DFT results

Formula & Symmetry & Case & experiment & Functional & Remark & Result \\
\hline
Fe5Si & #12 & spin-restricted & - & DFT (PBEsol) & - & mean atomic volume 10.2 A^3/atom \\
Cu3Au-type TiPt3 & - & uniaxial [001] strain of +1%, laterally clamped & - & optB88-vdW & - & strain energy 1.542 meV per atom; uniaxial normal stress (compression negative) 3.288 GPa \\
Ga4AlPN6 & #146 & - & - & r2SCAN meta-GGA & - & density ρ 5.199 g/cm^3; average nearest-neighbor distance 1.809 Å; cell length a 5.577 Å; lattice parameter c 14.97 Å; average of the 4 shortest interatomic distances from the P site 1.651 Å \\
Cu2ZnGeTe4 & #5 & - & Cu2ZnGeTe4 (stannite, I-42m): density = 6.067 g/cm³ (300 K, X-ray) & r2SCAN meta-GGA & - & density ρ 5.920 g/cm^3; average nearest-neighbor distance 2.579 Å \\
InSnO3 & #162 & -1.6% equibiaxial strain in (0001) & - & PBEsol+D3 & - & mean atomic volume 17.0 A^3/atom \\
TiZr2Cu & #99 & lattice parameters set to TiMo2Cu values & - & r2SCAN meta-GGA & - & average nearest-neighbor distance 2.633 Å; average of the 14 shortest interatomic distances from the Zr site 2.896 Å \\
chromium hexafluoride & #148 & 4 GPa & - & r2SCAN+rVV10 & - & computed band-gap energy 1.82 eV \\
Ti5Ru4Al & #123 & - & - & r2SCAN meta-GGA & - & cell length a 3.083 Å; lattice parameter c 15.47 Å; density ρ 7.577 g/cm^3; average nearest-neighbor distance 2.652 Å \\
MgHg2ZnSe4 & #40 & - & - & MACE-MPA-0 (machine-learned potential) & - & arithmetic mean of the Voigt and Reuss shear moduli 15.62 GPa; Hill Young's modulus E_H 41.81 GPa; highest zone-center phonon frequency of the computed cell 264.6 1/cm; total-energy difference E − E(ordered I-42m) 5.571 meV per atom; Hill-averaged Poisson ratio 0.339; isotropic aggregate V_P 3.275 km s⁻¹ \\
CaBi2TiO6 & #187 & - & - & HSE06 hybrid DFT & - & density ρ 6.689 g/cm^3; average nearest-neighbor distance 2.096 Å; cell length a 3.733 Å; lattice parameter c 12.38 Å; average of the 5 shortest interatomic distances from the Ti site 2.017 Å \\
PdB2SiO6 & #148 & - & - & CHGNet 0.3.0 (machine-learned potential) & - & elastic stiffness constant C44 18.62 GPa; Hill-averaged Poisson ratio 0.385; isotropic aggregate V_P 6.932 km s⁻¹; transverse wave speed c_T in a polycrystalline solid 3.003 km s⁻¹; Debye temperature (elastic) 483.8 K \\
Hf2ZrNi4Si4 & #71 & - & - & DFT (PBEsol) & - & bulk modulus B 189 GPa \\
Lu8O8H7F & #160 & 15 GPa & - & DFT (PBEsol) & - & mean atomic volume 10.6 A^3/atom \\
Ba3AsClBr2 & #123 & - & - & DFT-LDA & - & mean atomic volume 37.4 A^3/atom \\
lithium & #139 & - & Li (bcc, Im-3m): Young's modulus = 11.7 GPa; Li (phase not stated): shear modulus = 4.2 GPa (83 K, low reliability) & r2SCAN meta-GGA & - & electronic DOS in a window of about ±0.2 eV centered on the Fermi energy 0.459 states/eV per atom; mean Fermi velocity ⟨v_F⟩ 8.784 10⁵ m/s; arithmetic mean of the Voigt and Reuss shear moduli 5.39 GPa; Hill Young's modulus E_H 14.22 GPa; elastic stiffness constant C11 24.76 GPa; elastic stiffness constant C12 2.67 GPa \\
Cs2SH2Br4 & #139 & - & - & DFT (PBEsol) & doubtful: two programs disagree under PBEsol & direction-averaged hole mass m_h (harmonic mean) 2.172 m_0 \\
La4AsS7 & #115 & - & - & DFT (PBEsol) & - & bulk modulus B 87 GPa \\
Zn3Al4Ga & R-3m & +2.4% shear strain between [1-100] and [11-20] & - & r2SCAN meta-GGA & - & average nearest-neighbor distance 2.739 Å; minimum first-shell coordination distance d_min of Zn 2.739 Å; distance from Zn to its farthest first-shell neighbor 2.889 Å \\
HfTi2Zn2Al2 & #8 & Cm site ordering, fraction of unlike pairs = 70% & - & HSE12s & - & electronic DOS in a window of about ±0.4 eV centered on the Fermi energy 0.545 states/eV per atom \\
FeCo4Ni8 & #12 & 4 GPa & - & HSE06 hybrid DFT & - & magnetic moment 1.30 μB per atom \\
L12 ScGa3 & Pm-3m & - & volume = 17.17 Å³/atom (diffraction) & MACE-MPA-0 (machine-learned potential) & - & mean atomic volume 17.6 A^3/atom \\
CrMoN2 & #8 & - & - & HSE06 hybrid DFT & - & magnetic moment 0.00 μB per atom \\
CuCo2IO6 & #146 & - & - & BEEF-vdW & - & electronic DOS in a window of about ±0.2 eV centered on the Fermi energy 0.634 states/eV per atom; spin polarization near the Fermi level -76.71 %; maximum spin magnetic moment on a single atom 2.508 μB \\
CrMn2 & Fd-3m & - & - & MS2 & - & electronic DOS in a window of about ±0.2 eV centered on the Fermi energy 1.383 states/eV per atom \\